formula & space group & case & theory & remark & result & experiment \\
\hline
delafossite AlCuO2 & R-3m & - & DFT-PBEsol & doubtful & hole effective mass mh* harmonically averaged over directions 2.160 m0 & hole mass 0.6 m_e (delafossite 3R, single crystal, in the basal plane, 300 K, ARPES) \\
orthorhombic Al2CuNi & Imm2 & ε_biax = +1% in the (001) plane & DFT-r2SCAN & - & calculated electronic band gap 0.00 eV & - \\
monoclinic CoNi8Pt2 & C2/m & ε_biax = +1% in the (010) plane & DFT-PBEsol & - & total magnetic moment per atom 0.69 Bohr magnetons per atom & - \\
tetragonal Ba2Br2MgS2 & I4/mmm & ε_biax = +2.4% in the (001) plane & DFT (LDA) & - & energy relative to the unstrained structure 8.588 meV per atom; avg. in-plane stress (+ = tension) 2.070 GPa & - \\
R-phase NiTi & P-3 & - & HISS & - & calculated electronic band gap 0.00 eV & NiTi (austenite, Pm-3m): band gap 0 eV (metallic, no gap) \\
rhombohedral C5CrMo2Zr2 & R3m & uniaxial strain ε = -1% along [0001] & PBEsol+DMFT & - & calculated electronic band gap 0.00 eV & - \\
hexagonal AgCdCO3H & P-6m2 & - & HSE06@PBE & - & calculated lowest direct bandgap 3.893 eV & - \\
PbHfN2O8 & P-3 & - & DFT-PBEsol & - & calculated electronic band gap 3.83 eV & - \\
hexagonal C3PbTi4 & P63/mmc & - & DFT-r2SCAN & - & formation energy per atom -0.89 eV atom⁻¹ & - \\
Ba2SrY3Ag3Al3 & Imm2 & - & HSE12 & - & calculated electronic band gap 0.00 eV & - \\
monoclinic Cd3S2Te & Cm & ε_biax = +3% in the (001) plane & DFT-HSE06 & - & calculated lowest direct bandgap 1.396 eV; hole effective mass mh* harmonically averaged over directions 0.347 m0; energy relative to the unstrained structure 13.34 meV per atom; avg. in-plane stress (+ = tension) 2.536 GPa & - \\
Ni12InSi3 & P4/mmm & - & DFT-r2SCAN & - & mean atomic volume 10.9 A^3/atom & - \\
Ti2Sn & P63/mmc & +2.4% biaxial strain in the (10-10) plane, other dimensions held & DFT-r2SCAN & - & avg. NN distance rNN 2.795 angstrom; min. Sn–1NN distance 2.754 angstrom; distance from Sn to its farthest first-shell neighbor 3.131 angstrom & - \\
AgMgInTe3 & Cm & - & DFT-r2SCAN & - & average electron effective mass 0.12 m0 & - \\
UCu2As2 & P-3m1 & - & DFT-PBEsol & - & formation energy per atom -0.30 eV atom⁻¹ & - \\
tetragonal Hf8Si & I4/mmm & - & r²SCAN+SOC & - & mean atomic volume 20.8 A^3/atom & - \\
montroydite (HgO) & Pnma & uniaxial strain ε = -1.6% along [010] & optB88-vdW & - & average electron effective mass 1.26 m0 & - \\
tetragonal Ga2IrZr5 & I4/mmm & - & r²SCAN+SOC & - & density of states within about 0.2 eV of the Fermi energy 0.654 states/eV per atom & - \\
trigonal N3TiVZr & P3m1 & ε_biax = -3% in the (11-20) plane & DFT-r2SCAN & - & perpendicular strain ε⊥ along the (11-20) normal 2.594 % & - \\
rhombohedral AlAsIn4N4 & R3m & uniaxial strain ε = +2.4% along [0001] & DFT-PBEsol & - & stress along the uniaxial loading direction (positive for tension) 2.252 GPa & - \\
monoclinic K3SiTe3 & C2/m & - & DFT-r2SCAN & - & polycrystalline shear modulus in the Voigt-Reuss-Hill approximation 9.73 GPa; Hill-averaged Young's modulus 24.28 GPa; ν_VRH 0.247; isotropic aggregate VP 2.956 km/s; aggregate shear-wave velocity VS 1.714 km/s & - \\
Fe2MnPd & Fm-3m & - & DFT-PBEsol & doubtful & a 5.828 angstrom; avg. NN distance rNN 2.524 angstrom; min. Pd–1NN distance 2.524 angstrom; distance from Pd to its farthest first-shell neighbor 2.524 angstrom & - \\
Ba3GeBr2 & Immm & - & DFT-PBEsol & - & formation energy per atom -1.48 eV atom⁻¹ & - \\
tetragonal IrPtRh6 & P4/mmm & - & SevenNet-l3i5 (machine-learned potential) & - & mean atomic volume 14.5 A^3/atom & - \\